monoclinic Mn1 Ni10 in C2/m, +1.2% strain applied along the [010] axis; SevenNet-0 (machine-learned potential); cell volume per atom: 10.9 Å3/atom
monoclinic Hf1 S3 Se1 Ti1 in Pm, ε_biax = +1.5% in the (100) plane; HSE12; calculated bandgap: 1.23 eV
Co3AsO8 in R-3m, at 10 GPa; DFT-r2SCAN; volume change: -6.734 %
orthorhombic Ag2 Co1 Cs2 Mg1 S4 in C222; DFT-PBEsol (remark: doubtful); harmonic average of the effective mass of holes over crystal directions: 3.129 m₀
tetragonal Co1 Fe4 Ge2 Ir1 in P-4m2; OFR2; DOS within ~0.2 eV of E_F: 0.375 states/eV per atom; spin polarization ratio near the Fermi energy: 30.63 %; largest local spin magnetic moment μ_spin: 2.757 μB
Cs2NaZnF6 in Fm-3m, +0.5% biaxial strain in the (111) plane; r2SCAN+SOC (remark: doubtful: the average over energy may be far from the value at the Fermi level itself, and can even change the other way); DOS within ~0.2 eV of E_F: 0.921 states/eV per atom
orthorhombic Ba2 Pd2 S3 Se1 in Ima2; MACE-MPA-0+D3(BJ) (machine-learned potential); shear modulus (VRH average): 17.34 GPa; E_VRH: 46.19 GPa; max. Γ phonon freq. (computed cell): 319.2 cm-1; energy difference ΔE with respect to the Pm ordered configuration: 1.882 meV per atom; Voigt-Reuss-Hill Poisson ratio ν_VRH: 0.332; polycrystalline longitudinal sound velocity: 3.567 km s⁻¹
trigonal Mo2 Se8 Sn1 in P-3m1; rev-vdW-DF2; DOS within ~0.4 eV of E_F: 0.515 states/eV per atom
monoclinic Nb2 Pt1 V2 in Pm, ordering with Pm symmetry, 52% of pairs unlike; DFT (LDA) (remark: doubtful: it includes the strain energy of another functional's geometry); formation energy per atom: -0.18 eV per atom
cubic Al1 Ir1 Li1 Ta1 in F-43m; PET-OMat-S+D3(BJ) (machine-learned potential) (remark: without LO-TO splitting); highest Γ-point phonon frequency: 462 cm-1
hexagonal AmCl3 (americium(III) chloride) in P6_3/m; MS0; largest local spin magnetic moment μ_spin: 6.102 μB
SrTlO3 in Pm-3m, on the lattice of BaTlO3; DFT-r2SCAN; mean nearest-neighbour distance: 2.325 Å; average nearest-neighbor distance at the 12-coordinate Sr site: 3.036 Å
orthorhombic Ga2 S1 Te2 in Imm2, ε_biax = +1.5% in the (100) plane; DFT-PBEsol; harmonic average of the effective mass of holes over crystal directions: 0.357 m₀; strain energy: 2.365 meV per atom; ⟨σ_∥⟩ (tension positive): 0.996 GPa
trigonal ordered In0.75Ga0.25Se in P3m1; r2SCAN+D3(BJ); unit cell dimension a: 3.951 Å; c: 16.72 Å; ρ_calc: 5.363 g/cm³; mean nearest-neighbour distance: 2.600 Å
cubic Pu1 Si3 in Pm-3m; HISS (remark: not the ground state); cell volume per atom: 16.7 Å3/atom
trigonal C2 Hf2 Ti1 W3 in P3m1; DFT-PBEsol; cell volume per atom: 14.6 Å3/atom
Ta8Ni3Pt in I4122; EAM (force field); cell volume per atom: 16.0 Å3/atom
rhombohedral As2 Ca1 Cu4 in R-3m, applied [11-20]–[1-100] shear of +1.2%; DFT-r2SCAN; mean nearest-neighbour distance: 2.514 Å; minimum distance from As to its nearest neighbors: 2.434 Å; maximum first-shell As–neighbour separation r_max: 2.449 Å
hexagonal Rh3 W1 in P6_3/mmc; r2SCAN+rVV10; cell volume per atom: 13.9 Å3/atom [observed: volume = 14.00 Å³/atom (diffraction)]
hexagonal Ga3 Ge2 Ru1 Y3 in P-62m; DFT-HSE06; cell volume per atom: 19.7 Å3/atom
cubic Xe (xenon) in Fm-3m; HSE06+D3; calculated E_g (direct): 7.383 eV; shear modulus (VRH average): 0.83 GPa; E_VRH: 2.13 GPa; C11: 2.22 GPa; C12: 1.30 GPa; C44: 1.25 GPa [observed: Xe (fcc, Fm-3m): band gap = 9.3 eV]
trigonal Nb1 Se6 Ta1 Te2 W2 in P3m1; MS-PBEl; DOS within ~0.4 eV of E_F: 0.514 states/eV per atom
rhombohedral I6 In2 La1 Na1 in R3; SCAN (remark: doubtful: it includes the strain energy of another functional's geometry); formation energy per atom: -1.31 eV per atom
orthorhombic Ag2 Co1 Ge1 Se4 in Pmn2_1; DFT-r2SCAN (remark: not the ground state); largest local spin magnetic moment μ_spin: 2.382 μB